Calculations on triclinic KCdFBrCl in P1 with r²SCAN yield a formation energy from the elements of -1.98 eV/atom.

Calculations on orthorhombic Sc8In2AlGa in Imm2 (+4.5% equibiaxial strain in (100)) with r²SCAN yield a longest Al–neighbour distance in the first coordination sphere of 3.417 angstrom and a strain perpendicular to the (100) plane of -3.579 %.

With GFN1-xTB (tight binding), we obtain for TiSe3 in Cmcm (+1.2% biaxial strain in the (010) plane) an average DOS within approximately ±0.2 eV of the Fermi level of 0.212 states/eV per atom, a total energy per atom referenced to zero strain of 1.904 meV per atom and a mean in-plane stress σ∥ (positive = tensile) of 1.484 GPa.

With BEEF-vdW, we obtain for orthorhombic La2Ag3Au in Pmm2 a formation energy from the elements of -0.44 eV/atom.

Calculations on monoclinic Ni2AgS4 in P2/m (at 3 GPa) with r²SCAN yield a theoretical band gap of 0.00 eV.

Calculations on α-Ti in P63/mmc with GGA-PBEsol yield an average DOS within approximately ±0.2 eV of the Fermi level of 1.131 states/eV per atom, a mean Fermi speed of 2.700 10⁵ m/s, an isotropic shear modulus μ (Hill approximation) of 44.89 GPa, a modulus of elasticity (Hill average) of 119.6 GPa, a single-crystal elastic constant C11 of 178.4 GPa and a single-crystal elastic constant C12 of 92.98 GPa. Experimentally, it has a shear modulus of 43 GPa (approximate), a Young's modulus of 116 GPa (hcp), a C11 of 162 GPa (hcp, single crystal) and a C12 of 90 GPa (experimental value quoted from Landolt-Börnstein).

Calculations on monoclinic InSbF6 in C2/m (under uniaxial strain of -1.5% in the [100] direction) with B3LYP yield a theoretical smallest direct gap of 5.246 eV.

Calculations on tetragonal ZrSiS4 in I41/a with LAK yield a reciprocal of the direction-averaged inverse hole effective mass of 0.611 m₀.

With rSCAN, we obtain for delta-Pd2Al3 in P-3m1 (+2% uniaxial strain along [1-100], other dimensions held) an average DOS within approximately ±0.2 eV of the Fermi level of 0.220 states/eV per atom.

With SevenNet-l3i5 (machine-learned potential), we obtain for triclinic Sc4Ta2O11 in P-1 a volume of 11.4 Å³ per atom.

Calculations on orthorhombic U3O8 in Cmmm (relaxed from C222) with BEEF-vdW (remark: doubtful: it includes the strain energy of another functional's geometry) yield a total energy with respect to the Cmmm structure of 0.03 meV per atom.

Calculations on tetragonal Fe2InSi in P4/mmm with HSE (remark: doubtful: the cell isn't fully relaxed) yield an average DOS within approximately ±0.2 eV of the Fermi level of 0.376 states/eV per atom, a spin polarisation of the electronic states near the Fermi level of -25.12 % and a largest atomic spin magnetic moment of 2.693 μ_B.

With LDA (VWN), we obtain for hcp Pd in P63/mmc an average DOS within approximately ±0.2 eV of the Fermi level of 2.462 states/eV per atom and a mean Fermi speed of 2.467 10⁵ m/s.

Calculations on monoclinic In3GaAl6As6Sb4 in C2 (uniaxial strain ∥ [100]: +2%, transverse dimensions constant) with GGA-PBEsol yield a theoretical band gap of 0.50 eV.

With SevenNet-0 (machine-learned potential), we obtain for monoclinic TaPt2Se4STe in Cm a formation energy from the elements of -0.54 eV/atom.

Calculations on NiCuAl4 in C2/m with PET-OMat-S (machine-learned potential) yield a bulk modulus B0 of 108 GPa.

Calculations on α-B in R-3m (+0.8% equibiaxial strain in (11-20)) with PET-OMAD-S (machine-learned potential) yield a volume of 7.3 Å³ per atom. When unstrained B (R-3m) is measured, the volume is 7.32 Å³/atom (diffraction).

With WC, we obtain for hexagonal Zr3CN2 in P63/mmc (remark: doubtful: it includes the strain energy of another functional's geometry) a ΔE vs. P-6m2 order of -4.383 meV per atom.

With PBEsol+D3, we obtain for Ca4Mg2As2BiSb in Cm an effective mass of electrons of 0.29 m₀.

With HSE, we obtain for NiAgGa4 in P4/mmm an average DOS within approximately ±0.2 eV of the Fermi level of 0.259 states/eV per atom.

Calculations on Na2SeO4 in Cmcm with MACE-MPA-0 (machine-learned potential) yield a volume of 14.7 Å³ per atom. As measured, Na2SeO4 (Fddd) has a volume of 13.94 Å³/atom (diffraction).

Calculations on C2H7N3O2 in P-1 (+2.4% biaxial strain in the (010) plane) with rVV10 yield an effective mass of electrons of 3.36 m₀.

Calculations on monoclinic La3Zn2Ga4 in C2/m with GGA-PBEsol yield a crystal density of 6.787 g/cm³, a mean NN distance of 2.745 angstrom, a cell parameter a of 10.92 angstrom, a lattice parameter b of 4.467 angstrom, a c of 8.634 angstrom and a conventional unit cell angle β of 106.3 °.

With HISS, we obtain for triclinic C3H3N7S3 in P-1 (at 4.5 GPa) a theoretical band gap of 1.43 eV.

With HSE06+BSE, we obtain for orthorhombic CH3GeNO in Pnma a binding energy of the first direct exciton of 2.512 eV, a lowest bright exciton energy of 4.532 eV and a refractive index n at 589 nm with electron-hole interaction of 1.698.

With GGA-PBEsol, we obtain for cubic InTlH6 in Fm-3m an average DOS within approximately ±0.2 eV of the Fermi level of 0.150 states/eV per atom, an isotropic shear modulus μ (Hill approximation) of 21.36 GPa, a modulus of elasticity (Hill average) of 55.29 GPa, a VRH Poisson's ratio of 0.294, a vL (polycrystal) of 3.959 km/s and a vt (polycrystal) of 2.138 km/s.

With r2SCAN+rVV10, we obtain for MnFe in Pm-3m a net magnetic moment μ of 1.71 μB/atom.

With r²SCAN, we obtain for monoclinic NaHgS in C2/m a vt (polycrystal) of 1.203 km/s and a Debye temperature ΘD from the average sound velocity of 134.9 K.

With r²SCAN, we obtain for monoclinic La3YAu4Pb4 in C2/m a volume of 27.0 Å³ per atom.

With GGA-PBEsol, we obtain for orthorhombic AlTa3 in Immm an average DOS within approximately ±0.2 eV of the Fermi level of 0.881 states/eV per atom and a mean Fermi speed of 3.322 10⁵ m/s.

With HSEsol, we obtain for dry ice (CO2) (at 2 GPa) a theoretical smallest direct gap of 8.666 eV.

Calculations on tetragonal ordered Mg0.5Zn0.5Ag in P4/mmm (in the unit cell of MgAg2Sn) with HSE (remark: doubtful) yield a mean Fermi speed of 13.83 10⁵ m/s.